Simulation summary

| Formula | Space group | Functional | Remark | Result | measured |
|---|---|---|---|---|---|
| trigonal GaN | P3m1, no. 156 | r2SCANh | - | calculated least direct gap 2.48 eV; density 6.16 g/cm³ | GaN (P63mc): band gap = 3.5 eV (bulk); GaN (wurtzite, P63mc): density = 6.1 g/cm³ (300 K) |
| rhombohedral Ni2LiTeO6 | R3, no. 146 | DFT-r2SCAN | - | calculated least direct gap 0.73 eV | - |
| monoclinic Mn3BaO4 | P2_1, no. 4 | r2SCAN+U | - | calculated least direct gap 1.30 eV | - |
| DyB3O6 | P21/c | DFT-HSE06 | 4f levels left out | calculated least direct gap 6.66 eV | - |
| tetragonal BeFeSi | I4mm, no. 107 | DFT-r2SCAN | - | calculated least direct gap 1.10 eV | - |
| MnPdCl6 | R-3 | r2SCAN+U+rVV10 | - | calculated least direct gap 0.98 eV | - |
| monoclinic VCuCsF6 | C2/c, no. 15 | r2SCAN+U | - | calculated least direct gap 0.74 eV | - |
| trigonal Mo2AlKO8 | P-3m1, no. 164 | DFT-HSE06 | - | calculated least direct gap 5.42 eV | - |
| trigonal Tc2TiO6 | P-31m, no. 162 | r2SCAN+U | - | calculated least direct gap 1.27 eV | - |
| TiIF3 | P4/nmm | DFT-HSE06 | - | calculated least direct gap 1.06 eV | - |
| Na3Tl3Pb2F10 | C2/m | DFT-HSE06 | - | calculated least direct gap 3.86 eV | - |
| trigonal ZnMnSrAs2 | P-3m1, no. 164 | DFT-HSE06 | - | calculated least direct gap 0.87 eV | - |
| tetragonal Ca3AsHCl2 | P4/mmm, no. 123 | DFT-HSE06 | - | calculated least direct gap 2.84 eV | - |
| CaThF6 | P21/m | DFT-HSE06 | - | calculated least direct gap 9.29 eV | - |
| rhombohedral Tb2S3 | R-3c, no. 167 | DFT-HSE06 | 4f levels left out | calculated least direct gap 3.58 eV | - |
| rhombohedral MgGe3O6 | R-3, no. 148 | DFT-r2SCAN | - | calculated least direct gap 4.00 eV | - |
| orthorhombic SrBaSiO4 | Cmc2_1, no. 36 | DFT-HSE06 | - | calculated least direct gap 5.85 eV | - |
| α-SnO | P4/nmm, no. 129 | DFT-HSE06 | - | calculated least direct gap 2.64 eV | smallest direct gap = 2.5 eV |
| monoclinic Zn2NH2P | Cm, no. 8 | DFT-r2SCAN | - | calculated least direct gap 1.46 eV | - |
| rhombohedral NiAgCl3 | R3c, no. 161 | r2SCAN+U | - | calculated least direct gap 2.42 eV | - |
| orthorhombic SnZrSeS2 | Pnma, no. 62 | DFT-HSE06 | - | calculated least direct gap 1.24 eV | - |
| MgAl2S4 | Pc | r2SCANh | - | calculated least direct gap 5.07 eV; density 2.20 g/cm³; energy above competing phases 7 meV/atom | MgAl2S4 (Pnma): band gap = 4.14 eV (single crystal, 300 K, optical energy gap) |
| tetragonal LiCsCl2 | I-4m2, no. 119 | DFT-HSE06 | - | calculated least direct gap 6.94 eV | - |
| orthorhombic ZrCuTlTe3 | Cmcm, no. 63 | HSEsol | - | calculated least direct gap 0.39 eV; density 7.52 g/cm³; energy above competing phases -13 meV/atom | - |
| orthorhombic Na2S | Pmm2, no. 25 | DFT-HSE06 | - | calculated least direct gap 2.13 eV | - |
| tetragonal SrI2 | I4_1/amd, no. 141 | DFT-HSE06 | - | calculated least direct gap 5.00 eV | - |
| cubic LuKRb2F6 | - | DFT-r2SCAN | - | calculated least direct gap 5.71 eV | - |
| β-GaO2H | Pmn2_1, no. 31 | DFT-HSE06 | - | calculated least direct gap 5.20 eV; density 5.39 g/cm³; energy above competing phases 20 meV/atom | GaO2H (α, orthorhombic, Pnma): optical gap = 5.27 eV (direct allowed, sol-gel film on quartz annealed at 300 C, UV-VIS absorption); GaO2H (phase not stated): density = 5.23 g/cm³ (orthorhombic) |
| orthorhombic ThTl2OF4 | Amm2, no. 38 | DFT-HSE06 | - | calculated least direct gap 3.54 eV | - |
| monoclinic B2H5Cl | P2_1, no. 4 | DFT-HSE06 | - | calculated least direct gap 6.64 eV | - |
| triclinic GaGe2Br4Cl3 | P-1, no. 2 | r2SCAN+D4 | - | calculated least direct gap 3.63 eV | - |
| triclinic Te2O3F2 | P-1, no. 2 | DFT-HSE06 | - | calculated least direct gap 4.81 eV | - |